Calculated properties

compound & symmetry & system & method & remark & result & measured \\
\hline
YGa3N4 & Pmm2 & - & RPA@r2SCAN & - & formation energy -0.74 eV/atom & - \\
Cs2TeO4 & I4/mmm & - & SevenNet-l3i5 (machine-learned potential) & doubtful: it relaxed to a cell whose proportions differ from the given one's by over 8% & lowest optical phonon at the zone centre (negative if imaginary) 59.83 cm⁻¹ & - \\
WMo2 & P-1 & -3% biaxial strain in the (010) plane & r2SCAN & - & longest distance from Mo to its first shell of neighbours 2.803 Å; strain normal to the (010) plane 2.860 % & - \\
SnSr2O2SeS & Cm & biaxial ε∥ = +1%, (100) plane & r2SCAN & - & static dielectric constant 19.5 & - \\
ordered RuGe0.25Si0.75 & R3 & P = 8 GPa & BEEF-vdW & - & volume 13.1 Å³/atom & - \\
wurtzite GaP & - & - & PET-OMAD-S (machine-learned potential) & - & volume 20.1 Å³/atom & GaP (F-43m): volume = 20.24 Å³/atom (diffraction) \\
intermetallic Co3Cu & P4/mmm & - & SevenNet-l3i5 (machine-learned potential) & - & volume 11.1 Å³/atom & - \\
HfSn2Te6 & P-3m1 & - & vdW-DF3-opt2 & without LO-TO splitting & highest zone-center phonon 168 cm-1 & - \\